Hf2CuAs (P21/m) by r2SCAN+rVV10 => shear modulus of elasticity 91 GPa, Young's modulus of elasticity 228 GPa
Mg2GeO4 (Fd-3m), aluminum at an interstitial site by a hydrogen-like model (on r2SCAN's band mass) (remark: a hydrogen-like estimate) => donor ionization energy ΔE_D from the conduction band edge 0.07 eV
LaCo4Ni (P-6m2) by r2SCAN meta-GGA => largest atomic magnetic moment 1.82 Bohr magnetons, μ_0M_s 0.88 T, magnitude of the spin polarization at the Fermi level 61 %, energy of the lowest non-ferromagnetic order relative to the ferromagnetic state 37 meV per magnetic atom
CuCrAs2S6 (P-31c) by HSE06 hybrid DFT => theoretical E_g (direct) 1.67 eV
Ti5Ge3 (P63/mcm) by DFT (PBEsol) => magnetization M 0.00 μB per atom
A15 Nb3Al (Pm-3n), (110) surface by r2SCAN meta-GGA => surface formation energy 2.40 J/m2
NaAl(CO3)(OH)2 (Imma) by r2SCAN meta-GGA => formation energy from the elements -1.97 eV per atom; vs experiment: formation enthalpy -1963 kJ/mol (powder, 298 K, HCl solution calorimetry)
B2 ScCu (Pm-3m), (110) surface by r2SCAN meta-GGA (remark: on (110), N next to Sc, H to Cu and Sc) => DFT-r2SCAN reaction barrier for NH3 dissociation from the adsorbed molecular precursor 0.67 eV, E_ads(dissociated NH3, adjacent fragments, r2SCAN) -2.45 eV, E_TS for NH3 dissociation in r2SCAN -0.338 eV
NbMoO4 (Cmmm) by r2SCAN+U+rVV10 => largest atomic magnetic moment 1.69 Bohr magnetons, μ_0M_s 0.00 T, energy of the lowest non-ferromagnetic order relative to the ferromagnetic state -70 meV per magnetic atom
NaPt3Si2 (Imm2) by r2SCAN meta-GGA => shear modulus of elasticity 41 GPa, Young's modulus of elasticity 113 GPa
MnIr5 (C2/m) by r2SCAN meta-GGA => largest atomic magnetic moment 3.47 Bohr magnetons, μ_0M_s 0.00 T, magnitude of the spin polarization at the Fermi level 0.00 %, energy of the lowest non-ferromagnetic order relative to the ferromagnetic state -79 meV per magnetic atom
Sc15In16AsO48 (R3) by r2SCANh => magnetization M 0.00 μB per atom
α-SnWO4 by r2SCAN+rVV10 => DOS effective mass of electrons m_de 3.74 m_e, hole DOS mass 4.46 m_e, smallest vertical gap to the next band up among states near the conduction band edge 0.00 eV, lightest principal electron mass 0.85 m_e, m*_e along the heaviest axis 17.27 m_e, magnitude of the exchange splitting of the conduction band edge 0.00 eV
NbO (Pm-3m) by r2SCAN+rVV10 => formation energy from the elements -2.26 eV per atom; vs experiment: formation enthalpy -419.7 kJ/mol (298 K, Kubaschewski thermochemical tables)
Zn4Te3Se (P-43m) by r2SCAN+rVV10 (remark: without LO-TO splitting) => highest optical phonon frequency at Γ 191 1/cm
MnCo5Ga2 (I4/mmm), (001) surface plane by r2SCAN meta-GGA => surface formation energy 2.16 J/m2